{"compound": "Cs", "system": "thin film exposing the (110) face, t ≈ 8 Å, outermost Cs atoms replaced with Cd", "method": "PBE+SOC", "average DOS within approximately ±0.2 eV of the Fermi level [states/eV per atom]": 0.715}
{"compound": "Al3 As8 Ga2 In3", "space_group": "#6", "method": "GGA-PBEsol", "effective mass of electrons [m_0]": 0.06}
{"compound": "IrSi2", "space_group": "Fm-3m", "system": "(111) surface, 16.4 Å film", "method": "vdW-DF-C09", "electron work function [eV]": 5.05}
{"compound": "C1 Ca2 O6 Si1", "space_group": "#155", "method": "PBEsol+D3", "volume per atom [Å³/atom]": 12.7}
{"compound": "fcc Ti", "system": "point defect Ti_i^×, calculated in a cell of 27 atoms", "method": "r²SCAN", "largest displacement of a host atom [Å]": 0.310}
{"compound": "Ga1 In1 O3", "space_group": "#194", "method": "GGA-PBE", "length of lattice vector a [Å]": 3.369, "c-axis lattice parameter [Å]": 12.22, "ρ_calc [g/cc]": 6.428, "average nearest-neighbor distance ⟨d_NN⟩ [Å]": 2.018, "mean nearest-neighbour (NN) distance of indium for a coordination number of 6 [Å]": 2.218, "measured": "a = 3.31, c = 12.039 Å (diffraction)"}
{"compound": "ordered ZrSi0.5Ge0.5", "space_group": "#31", "system": "(010) surface, film thickness 21.0 Å", "method": "GGA-PBEsol", "γ_surf [J/m^2]": 2.29}
{"compound": "Pb1 Sn1 Te2", "space_group": "#166", "method": "SevenNet-0 (machine-learned potential)", "heat of formation [eV/atom]": -0.38}
{"compound": "Ru3CoAl6", "space_group": "P3m1", "method": "GGA-PBEsol", "average DOS within approximately ±0.4 eV of the Fermi level [states/eV per atom]": 0.560}
{"compound": "orthorhombic NiGe", "system": "(001) surface, film thickness 8.6 Å", "method": "MACE-MPA-0 (machine-learned potential)", "γ_surf [J/m^2]": 1.24}
{"compound": "Al1 B1 N2", "space_group": "#160", "system": "(11-20) surface, film thickness 8.5 Å", "method": "rSCAN", "electron affinity χ [eV]": 2.32}
{"compound": "Al6 Ga2 N7 Si1", "space_group": "#42", "system": "near pair", "method": "GGA-PBEsol", "d_min(Si–Si) [Å]": 2.421}